First-principles data

K2CdSnCl6 (space group R-3)
functional: DFT (PBEsol)
ΔEf: -1.47 eV/atom

Zr4Ti2AgIn (space group Pm)
functional: DFT (PBEsol)
ΔEf: -0.13 eV/atom

La2AuAl7 (space group P4mm)
functional: PET-OMAD-S (machine-learned potential)
ΔEf: -0.44 eV/atom

MgPtNiAl (space group F-43m)
functional: DFT-LDA
ΔEf: -0.72 eV/atom

wurtzite cadmium oxide, initial space group Cmc21
functional: DFT (PBEsol)
ΔEf: -1.01 eV/atom
experimental value: CdO (Fm-3m): formation enthalpy -258.4 kJ/mol, or -1.339 eV/atom (298 K, Kubaschewski thermochemical tables)

Nb2Pd (space group P4/nmm)
functional: r2SCAN meta-GGA
ΔEf: -0.24 eV/atom

HfCo2Cu (space group P4/mmm)
functional: TPSS
ΔEf: -0.21 eV/atom

YNi2GeSb (space group I4mm)
functional: DFT-LDA
ΔEf: -0.70 eV/atom

ScAsS2 (space group P1)
functional: PET-MAD-S 1.6 (machine-learned potential)
ΔEf: -1.39 eV/atom

TiVInC (space group P-3m1)
functional: DFT (PBEsol)
ΔEf: -0.60 eV/atom

NbPt2S2Se4 (space group P3m1)
functional: r²SCAN+D3(BJ)
ΔEf: -0.64 eV/atom

NaMg2AlSe4 (space group I-42m)
functional: PET-MAD-S 1.6 (machine-learned potential)
ΔEf: -1.34 eV/atom

Cs2NaTaTe2Se2 (space group C2)
functional: PET-OMat-S (machine-learned potential)
ΔEf: -0.94 eV/atom

TaCoGe (space group P4/nmm)
functional: DFT (PBEsol)
ΔEf: -0.44 eV/atom

CaTlInBrCl3 (space group Cm)
functional: DFT (PBEsol)
ΔEf: -1.51 eV/atom

MgZn2Be3As3H3 (space group R3)
functional: DFT (PBEsol)
ΔEf: 0.02 eV/atom